First-principles data

Nb11Ta (space group Cmmm), at 3 GPa / r²SCAN+D3(BJ)-ATM / cell volume per atom 17.6 Å³/atom
triclinic V9O17 (space group P-1), -0.75% (001) biaxial strain / DFT (PBEsol) / cell volume per atom 9.6 Å³/atom [lab value: unstrained V9O17 (P-1): volume 9.96 Å³/atom (diffraction)]
hexagonal Mg2Sc2O5 (space group P63/mmc), under uniaxial strain of -3% in the [1-100] direction / HSE06 hybrid DFT / cell volume per atom 12.1 Å³/atom
Fe5Co4Pt (space group P4/mmm), +1.2% uniaxial strain along [001] / EAM (force field) (remark: doubtful: it relaxed to a cell whose proportions differ from the given one's by over 8%) / cell volume per atom 11.5 Å³/atom
cubic ZnAg3 (space group Pm-3m) / WC / cell volume per atom 16.1 Å³/atom
orthorhombic Sc3S (space group Cmcm), under uniaxial strain of +3% in the [010] direction / DFT (PBEsol) / cell volume per atom 19.6 Å³/atom
MgCd2Te3 (space group Cc), +0.5% uniaxial strain along [010] / r2SCAN meta-GGA / cell volume per atom 34.8 Å³/atom
Y3TaO7 (space group Cmcm), -3% biaxial strain in the (010) plane / DFT (PBEsol) / cell volume per atom 12.5 Å³/atom [lab value: unstrained Y3TaO7 (C2221): volume 13.17 Å³/atom (diffraction)]
tetragonal V8Ru3Pd (space group P4/mmm) / PET-OMat-S (machine-learned potential) / cell volume per atom 13.6 Å³/atom
L10 PtNi (space group P4/mmm) / SevenNet-0 (machine-learned potential) / cell volume per atom 13.4 Å³/atom
orthorhombic MgZnSn2As4 (space group Fmm2) / DFT (PBEsol) / cell volume per atom 26.2 Å³/atom
SrAuAg (space group C2/m) / DFT-LDA / cell volume per atom 23.3 Å³/atom
RhIrAl (space group Fmmm) / DFT (PBEsol) / cell volume per atom 14.9 Å³/atom
HfTiCSi (space group R3m) / MACE-MPA-0 (machine-learned potential) / cell volume per atom 14.4 Å³/atom
trigonal NbWZr2S8 (space group P3m1) / r²SCAN+D3(BJ) / cell volume per atom 20.5 Å³/atom
cubic Ti4Rh4Bi3As (space group P-43m) / HSE06 hybrid DFT / cell volume per atom 19.0 Å³/atom